DFT results

1. magnesium silver iron fluoride (MgAgFeF6) (space group P321): PBE+U net magnetic moment 0.56 μB per atom
2. indium gallium arsenide (InGa2As3) (space group P3m1): RPBE formation energy -0.29 eV per atom
3. PbSnSeTe (space group P4/mmm), +2% uniaxial strain along [110]: DFT-PBEsol mean transverse strain -0.089 %
4. LuScSi2O7 (space group C2), pressure: 8 GPa: DFT (r2SCAN) longest distance from Lu to its first shell of neighbours 2.303 Å, change in volume -4.715 %
5. cadmium mercury sulfide (CdHgS2) (space group P-4m2), +2% uniaxial deformation along [110]: DFT-PBEsol energy relative to the unstrained cell 0.789 meV/atom, uniaxial stress, positive in tension 0.553 GPa
6. InBNSb (space group P3m1): DFT-PBEsol density of states within about 0.2 eV of the Fermi level 0.137 states/eV per atom
7. NiCO3 (space group R-3c): DFT-PBEsol (remark: not the ground state) largest spin moment on one atom 1.586 μB [experimental value: ordered moment 1.9 μB (for Ni, at 4.5 K, by neutron diffraction, on a powder)]
8. In3GaN3As (space group Pm): DFT (r2SCAN) shortest distance from As to its first shell of neighbours 2.389 Å, longest distance from As to its first shell of neighbours 2.509 Å
9. intermetallic NiCuAl2 (space group Imm2), +0.5% uniaxial deformation along [001]: DFT-PBEsol (remark: doubtful) uniaxial stress, positive in tension 0.627 GPa
10. cobalt hafnium zirconium silicide (Co4HfZrSi4) (space group P4/mmm), +1.2% uniaxial deformation along [110]: DFT (r2SCAN) lattice constant a 3.728 Å, lattice constant c 9.531 Å, density 7.745 g/cm³, mean distance to the nearest neighbour 2.351 Å, shortest distance from Hf to its first shell of neighbours 2.864 Å, longest distance from Hf to its first shell of neighbours 3.010 Å
11. cadmium tin arsenide (CdSnAs2) (space group R-3m): DFT (r2SCAN) density of states within about 0.2 eV of the Fermi level 0.534 states/eV per atom, mean Fermi velocity 7.299 10⁵ m/s, shear modulus (Hill average) 29.92 GPa, Young's modulus (Hill average) 78.83 GPa, energy relative to the I-42d structure 172.0 meV/atom, Poisson's ratio (Hill average) 0.317 [experimental value: CdSnAs2 (I-42d): Young's modulus 75.3 GPa]
12. Zr3TiN2 (space group Pm), +2.4% biaxial strain in the (010) plane: DFT-PBEsol volume 15.3 Å³ per atom
13. BaMgB8 (space group Pmn21): RPBE (remark: doubtful) density of states within about 0.4 eV of the Fermi level 0.050 states/eV per atom
14. Si3Se2O4 (space group C2): WC hole mass (harmonic mean over directions) 1.281 m_e
15. barium zirconium titanium oxide (Ba3ZrTi2O9) (space group P4mm), +2% uniaxial deformation along [100]: DFT-PBEsol energy relative to the unstrained cell 3.647 meV/atom, uniaxial stress, positive in tension 4.552 GPa
16. MgAl2SiO6 (space group P-3m1), +1.5% biaxial strain in the (0001) plane: DFT (r2SCAN) mean electron effective mass 0.46 electron masses